First-principles data

Q: What does the RPA on the bulk modulus (on r²SCAN's orbitals) give for HfBa2O4 in #139?
A: The bulk modulus by the RPA is 123 GPa.

When B6O (R-3m) is measured, the bulk modulus is 221 GPa (ceramic, 298 K, with <1% B2O3, extrapolated to zero porosity).
Task: estimate the the RPA on the bulk modulus (on r²SCAN's orbitals) result for α-B6O.
Answer: bulk modulus by the RPA 231.4 GPa

Measurements on Ta5N6 (P63/mcm) find a bulk modulus of 287 GPa (powder, synchrotron XRD in a diamond anvil cell to 41 GPa).
Task: estimate the the RPA on the bulk modulus (on r²SCAN's orbitals) result for Ta5N6 in P63/mcm.
Answer: bulk modulus by the RPA 312 GPa

Task: estimate the the RPA on the bulk modulus (on r²SCAN's orbitals) result for In3LiAs2S2 in #115.
Answer: bulk modulus by the RPA 47.8 GPa

As measured, TiCaO3 (Pnma) has a bulk modulus of 177 GPa (perovskite, adiabatic aggregate value).
Task: estimate the the RPA on the bulk modulus (on r²SCAN's orbitals) result for orthorhombic TiCaO3 in #62.
Answer: bulk modulus by the RPA 191 GPa

Q: What does the RPA on the bulk modulus (on r²SCAN's orbitals) give for Sc7In3N2 in I4/mmm?
A: The bulk modulus by the RPA is 101 GPa.

Task: estimate the the RPA on the bulk modulus (on r²SCAN's orbitals) result for Y2CTe in #166.
Answer: bulk modulus by the RPA 86 GPa

Q: What does the RPA on the bulk modulus (on r²SCAN's orbitals) give for Cd2WMoO8 in I-4?
A: The bulk modulus by the RPA is 106 GPa.

Q: What does the RPA on the bulk modulus (on r²SCAN's orbitals) give for TaCu3 in Fm-3m?
A: The bulk modulus by the RPA is 176 GPa.

Task: estimate the the RPA on the bulk modulus (on r²SCAN's orbitals) result for Al4W in #8.
Answer: bulk modulus by the RPA 115 GPa

Task: estimate the the RPA on the bulk modulus (on r²SCAN's orbitals) result for ZrHf2B6 in #191.
Answer: bulk modulus by the RPA 255 GPa

Task: estimate the the RPA on the bulk modulus (on r²SCAN's orbitals) result for AlInSb2 in #115.
Answer: bulk modulus by the RPA 52.3 GPa

When TaC (Fm-3m) is measured, the bulk modulus is 330 GPa (298 K, isothermal).
Task: estimate the the RPA on the bulk modulus (on r²SCAN's orbitals) result for rock salt TaC in #225.
Answer: bulk modulus by the RPA 342 GPa

Q: What does the RPA on the bulk modulus (on r²SCAN's orbitals) give for WTiP2 in #44?
A: The bulk modulus by the RPA is 193 GPa.

Task: estimate the the RPA on the bulk modulus (on r²SCAN's orbitals) result for MoBe3 in R-3m.
Answer: bulk modulus by the RPA 183 GPa

Q: What does the RPA on the bulk modulus (on PBEsol's orbitals) give for Na4ReN3 in Cc?
A: The bulk modulus by the RPA is 44.1 GPa.

Q: What does the RPA on the bulk modulus (on r²SCAN's orbitals) give for Li4MgGe in P-3m1?
A: The bulk modulus by the RPA is 30.2 GPa.

Task: estimate the the RPA on the bulk modulus (on r²SCAN's orbitals) result for Ag2CaTe2 in #164.
Answer: bulk modulus by the RPA 48 GPa

Q: What does the RPA on the bulk modulus (on r²SCAN's orbitals) give for In4AsP3 in #121?
A: The bulk modulus by the RPA is 68 GPa.

Task: estimate the the RPA on the bulk modulus (on r²SCAN's orbitals) result for Nb4N5 in #87.
Answer: bulk modulus by the RPA 288 GPa

Q: What does the RPA on the bulk modulus (on r²SCAN's orbitals) give for NbZr3C4 in #166?
A: The bulk modulus by the RPA is 253 GPa.

Task: estimate the the RPA on the bulk modulus (on r²SCAN's orbitals) result for GaAg2BO4 in #82.
Answer: bulk modulus by the RPA 151.9 GPa

Experimentally, B13C2 (R-3m) has a bulk modulus of 222 GPa (trigonal boron carbide, ordered, single crystal, 293 K, single-crystal XRD in diamond anvil cell).
Q: What does the RPA on the bulk modulus (on r²SCAN's orbitals) give for B13C2 in R-3m?
A: The bulk modulus by the RPA is 225 GPa.

Q: What does the RPA on the bulk modulus (on r²SCAN's orbitals) give for Mg5Se4S in #82?
A: The bulk modulus by the RPA is 52.4 GPa.